Computed values

When thallium(I) hexafluorophosphate in R-3m is calculated with DD-RSH-CAM, the computed band gap is 10.01 eV. When CsI3 in R-3m is calculated with HISS, the computed band gap is 3.03 eV. When CsI3 (Pnma) is measured, the band gap is 1.79 eV (single crystal). We ran DFT (PBEsol) on NaTl3Br4 in Cmmm (+2% uniaxial strain parallel to [010]) and found that its computed band gap is 1.82 eV. We ran DFT (PBEsol) on PtAgCu in I4mm and found that its computed band gap is 0.00 eV. When Sn2Ge2SSe3 in R3m (-1.5% uniaxial strain parallel to [11-20]) is calculated with vdW-DF-cx (remark: doubtful: the gap is so narrow that the bands may be crossed or inverted), the computed band gap is 0.05 eV. When CuMoO4-III in P-1 is calculated with DFT (PBEsol) (remark: not the ground state), the computed band gap is 0.00 eV. We ran hybrid DFT (HSE06) on MgZrCu in P4/nmm (keeping the MgZrAg lattice) and found that its computed band gap is 0.00 eV. When Pd4AuIn in C2/m (at p = 9 GPa) is calculated with DFT (PBEsol), the computed band gap is 0.00 eV. We ran GW (G0W0 from HSE06) on Rb2NaAsCl6 in Fm-3m and found that its computed band gap is 5.28 eV. When WFe2Ni in P4/mmm (at p = 5 GPa) is calculated with DFT (r2SCAN), the computed band gap is 0.00 eV. When VPd2Pt in P4/mmm (-2.4% biaxial strain in the (100) plane, other dimensions held) is calculated with DFT (r2SCAN), the computed band gap is 0.00 eV. We ran DD-RSH-CAM on HfZrTiS6 in Cm (-2.4% uniaxial strain parallel to [010]) and found that its computed band gap is 1.25 eV.